Simulation summary

[r2SCAN+rVV10] AZTS (space group Pmn21, orthorhombic): formation energy per atom = -0.5 eV atom⁻¹
[r2SCAN+rVV10] Mg2Ti6Zn intermetallic (space group I4/mmm, tetragonal): formation energy per atom = 0.0 eV atom⁻¹
[r2SCAN] PbTi2SnW2O12 (space group P1): formation energy per atom = -2.5 eV atom⁻¹
[PBEsol] Sc4MgTiOs4 (space group P4/m): formation energy per atom = -0.3 eV atom⁻¹
[r2SCAN+U] Ca2La2TaNbV2O12 (space group Pc): formation energy per atom = -3.3 eV atom⁻¹
[PBEsol] Au3Si4P4H (space group R3m, rhombohedral): formation energy per atom = -0.1 eV atom⁻¹
[r2SCAN] Sc2Se3 (space group Fddd): formation energy per atom = -2.0 eV atom⁻¹
[r2SCAN+rVV10] Zn3TeS2 (space group Cmc21, orthorhombic): formation energy per atom = -0.8 eV atom⁻¹
[r2SCAN] RbSbF4 (space group Ama2, orthorhombic): formation energy per atom = -2.7 eV atom⁻¹
[r2SCAN] CuZnSe2 (space group I-42d): formation energy per atom = -0.5 eV atom⁻¹
[HSE06] MgHgO2 (magnesium mercury oxide) (space group R-3m, rhombohedral): formation energy per atom = -1.5 eV atom⁻¹
[PBEsol] Sc4Nb4MoC4N5 (space group P-3m1, trigonal): formation energy per atom = -1.3 eV atom⁻¹
[r2SCAN] Zr2BeBC2 (space group R-3m): formation energy per atom = -0.8 eV atom⁻¹
[r2SCAN] Ca3YMg2C6P4 (space group P3m1, trigonal): formation energy per atom = -0.8 eV atom⁻¹
[HSE06] CeCdN2 (cerium cadmium nitride) (space group P3m1, trigonal): formation energy per atom = -0.6 eV atom⁻¹
[r2SCAN] SrTi2SnO6 (strontium titanium tin oxide) (space group R3m, rhombohedral): formation energy per atom = -2.9 eV atom⁻¹
[HSE06] LaSbSiO6 (space group P21/c, monoclinic): formation energy per atom = -2.5 eV atom⁻¹
[r2SCAN] Cu4AlSi (space group P3m1): formation energy per atom = -0.1 eV atom⁻¹
[PBEsol] manganese aluminium boride MAB phase (space group Cmmm, orthorhombic): formation energy per atom = -0.5 eV atom⁻¹
[r2SCAN] LaFe6Ni2TlSb24 (space group R-3, rhombohedral): formation energy per atom = -0.1 eV atom⁻¹
[r2SCAN+rVV10] IrTeSe (space group Pnma, orthorhombic): formation energy per atom = -0.4 eV atom⁻¹
[r2SCAN+rVV10] Y4Se3S (space group I4/mmm, tetragonal): formation energy per atom = -2.1 eV atom⁻¹
[r2SCAN] Cs2HgCdBr6 (cesium mercury cadmium bromide) (space group Fm-3m, cubic): formation energy per atom = -1.3 eV atom⁻¹
[r2SCAN] RbBiSb (rubidium bismuth antimonide) (space group C2/m, monoclinic): formation energy per atom = -0.3 eV atom⁻¹
[r2SCAN+rVV10] ZnBeSe2 (zinc beryllium selenide) (space group I-42d, tetragonal): formation energy per atom = -0.9 eV atom⁻¹
[rev-vdW-DF2] Sb6Te13 (space group P-3m1, trigonal): formation energy per atom = -0.1 eV atom⁻¹
[r2SCAN] zinc-blende cadmium monosulfide: formation energy per atom = -0.8 eV atom⁻¹; vs expt.: formation enthalpy = -148 kJ/mol (give or take 0.022, at 298 K, by oxide melt solution calorimetry)
[HSE06] gallium sesquiselenide (space group I-42d, tetragonal): formation energy per atom = -0.7 eV atom⁻¹; vs expt.: Ga2Se3 (phase not stated): formation enthalpy = -405.85 kJ/mol (298 K)
[r2SCAN] Ti4GaN2 (titanium gallium nitride) (space group Cmcm, orthorhombic): formation energy per atom = -1.4 eV atom⁻¹
[PBEsol] Sc4CON2 (space group P-3m1, trigonal): formation energy per atom = -2.0 eV atom⁻¹
[r2SCAN+rVV10] PaTe5 (space group Cmcm): formation energy per atom = -0.5 eV atom⁻¹
[r2SCAN] Sr3LaO4 (strontium lanthanum oxide) (space group P4/nmm, tetragonal): formation energy per atom = -3.0 eV atom⁻¹